Q: What does GGA-PBEsol give for olivine lithium iron phosphate (remark: not the ground state)?
A: The E_f is -1.99 eV/atom.
When it is measured, the formation enthalpy is -1616 kJ/mol (high-temperature drop calorimetry).

Q: What does LDA give for tetragonal ScYAl₂As₄ in I4/mmm (remark: doubtful: it includes the strain energy of another functional's geometry)?
A: The E_f is -0.75 eV/atom.

Task: estimate the GGA-PBEsol result for PbSO4 in Pmn21.
Answer: E_f -1.52 eV/atom
In experiments on PbSO4 (BaSO4 type, Pnma), the formation enthalpy is -219.9 kcal/mol (298 K).

Task: estimate the LDA result for rhombohedral Mg₃Zn₂O₅ in R3̄m (remark: doubtful: it includes the strain energy of another functional's geometry).
Answer: E_f -2.31 eV/atom

Q: What does PET-MAD-S 1.6 (machine-learned potential) give for cubic AgBaF₃ in Pm3̄m?
A: The E_f is -2.66 eV/atom.

Task: estimate the PBE+D3(BJ) result for Ta2Mo2S5Se3 in Pm.
Answer: E_f -0.94 eV/atom

Q: What does PET-OMat-S (machine-learned potential) give for rhombohedral ReNiPt₄Ga₂ in R3̄m?
A: The E_f is -0.10 eV/atom.

Task: estimate the MACE-MPA-0 (machine-learned potential) result for tetragonal ScZnAuC₂ in P4̄m2.
Answer: E_f 0.74 eV/atom

Q: What does GGA-PBE give for monoclinic Y₂Co₁₇C in C2/m?
A: The E_f is -0.07 eV/atom.

Task: estimate the GGA-PBEsol result for TaZrTi2N4 in C2/m.
Answer: E_f -1.70 eV/atom

Q: What does LDA give for rock-salt VC in Fm-3m?
A: The E_f is -0.53 eV/atom.
As measured, it has a formation enthalpy of -24.1 kcal/mol (cubic face-centered).

Task: estimate the rev-vdW-DF2 result for SnTaS2Se2 in P3m1.
Answer: E_f -0.53 eV/atom

Task: estimate the GGA-PBE result for Y3Ni6Ga2 in Im-3m.
Answer: E_f -0.55 eV/atom

Task: estimate the r²SCAN result for monoclinic PtNi₃Si₄ in Pm (remark: doubtful: it includes the strain energy of another functional's geometry).
Answer: E_f -0.52 eV/atom

Q: What does GGA-PBE give for tetragonal K₃Mo₂OBr₁₀ in I4/mmm?
A: The E_f is -1.27 eV/atom.

Task: estimate the LDA result for orthorhombic LiTa₂O₅ in Pmmn (remark: doubtful: it includes the strain energy of another functional's geometry).
Answer: E_f -3.07 eV/atom

Task: estimate the MACE-MPA-0 (machine-learned potential) result for tetragonal CsYHf₂O₆ in P4/mmm.
Answer: E_f -3.25 eV/atom

Task: estimate the r²SCAN result for TiGe2 in Immm.
Answer: E_f -0.23 eV/atom

Task: estimate the GGA-PBE result for FeZnSSe in Cm.
Answer: E_f -0.42 eV/atom

Q: What does LDA give for SnGeSe2 in P4/mmm?
A: The E_f is -0.34 eV/atom.

Task: estimate the PET-OMAD-S (machine-learned potential) result for monoclinic Ca₆AuIn in C2/m.
Answer: E_f -0.28 eV/atom

Task: estimate the PET-OMat-S (machine-learned potential) result for rhombohedral GdY in R3̄m (remark: not the ground state).
Answer: E_f 0.02 eV/atom

Q: What does r²SCAN give for tetragonal TaNbC₂ in P4/mmm?
A: The E_f is -0.72 eV/atom.

Q: What does GGA-PBE give for orthorhombic Lu₃Fe₂Si₃ in Cmcm?
A: The E_f is -0.70 eV/atom.